Simulation summary

With HSEsol+SOC, we obtain for the (110) facet of Sc-Hf-Cu compound Sc3HfCu2 [P4/mmm, tetragonal] (t_film = 4.5 Å) a work function of 3.27 eV.
With PBEsol, we obtain for BaSrYTaO6 [I-4, tetragonal] a mean electronic relative permittivity of 4.588, a long-wavelength refractive index (mean over directions) of 2.142 and a birefringence (extraordinary less ordinary index) of 0.031.
Calculations on the (110) facet of Ta-W-Ru compound Ta3W2Ru [P4/mmm, tetragonal] (t_film = 6.8 Å) with PBEsol yield a work function of 4.80 eV.
With r2SCAN, we obtain for a neutral vacant tantalum site in tantalum dioxyfluoride [Imma, orthorhombic] (cell size N_atoms = 32) a computed widest gap near the Fermi level of 1.875 eV and a computed gap between filled and empty levels of 0.077 eV. When undoped TaO2F (perovskite-type with empty A site, Pm-3m) is measured, the band gap is 4.1 eV (powder, diffuse reflectance).
Calculations on the Sc-Co-Zn compound Sc3Co2Zn3 [P31m, trigonal] with vdW-DF-cx yield a density of states within about 0.4 eV of the Fermi level of 0.796 states/eV per atom.
With HSE06, we obtain for a phosphorus substitutional on oxygen (site 3 of 3) in barium lanthanum oxide (Ba3La4O9) [R3, rhombohedral] (1 out of 18) a computed widest gap near the Fermi level of 1.689 eV, a computed gap between filled and empty levels of 1.173 eV, a net spin moment of the cell of 1 μB and a largest spin moment on one atom of 0.629 μB.
With r2SCAN, we obtain for the (100) facet of Co-Pt-Pd compound Co2PtPd [P4/nmm, tetragonal] (t_film = 8.0 Å) a work function of 4.92 eV.
With r2SCAN+rVV10, we obtain for the (100) facet of hafnium nickel silicide (HfNiSi2) [P4/nmm, tetragonal] (t_film = 7.3 Å) a work function of 4.38 eV.